Calculated properties

* CaMgC6P (P3m1): DFT-r2SCAN volume 13.0 Å³/atom
* sodium alanate (NaAlH4) (I-4): DFT-PBEsol volume 13.7 Å³/atom [measured: NaAlH4 (I41/a): volume = 11.92 Å³/atom (diffraction)]
* KTcO3 (Pm-3m): DFT-r2SCAN volume 11.7 Å³/atom
* CaNiAl2 (Cmcm): DFT-r2SCAN volume 18.6 Å³/atom
* Zr3TcOs2 (Immm): DFT-r2SCAN volume 17.5 Å³/atom
* ThCo2Be2 (I4/mmm): DFT-PBEsol volume 13.2 Å³/atom
* La2SiI (R-3m): DFT-r2SCAN volume 33.5 Å³/atom
* WOF2 (C2/m): r2SCAN+rVV10 volume 12.2 Å³/atom
* lithium hexafluorobismuthate (LiBiF6) (R-3): DFT-r2SCAN volume 13.2 Å³/atom [measured: volume = 13.55 Å³/atom (diffraction)]
* δ-aluminum oxyhydroxide (Pmn21): optB86b-vdW volume 7.2 Å³/atom [measured: volume = 7.05 Å³/atom (diffraction)]
* Ag2HgSnSe4 (I-42m): r2SCAN+rVV10 volume 27.7 Å³/atom [measured: Ag2HgSnSe4 (Pmn21): volume = 27.13 Å³/atom (diffraction)]
* zinc gallium selenide (ZnGa2Se4) (P-42m): r2SCAN+rVV10 volume 23.6 Å³/atom
* CsSb3Te2 (Cm): r2SCAN+rVV10 volume 36.5 Å³/atom
* Ba3Pt2 (P4/mbm): DFT-r2SCAN volume 32.8 Å³/atom
* tin(II) chloride fluoride (SnClF) (Pnma): r2SCAN+rVV10 volume 20.7 Å³/atom [measured: volume = 22.59 Å³/atom (diffraction)]
* Pd3Tl2Bi (P6/mmm): r2SCAN+rVV10 volume 21.6 Å³/atom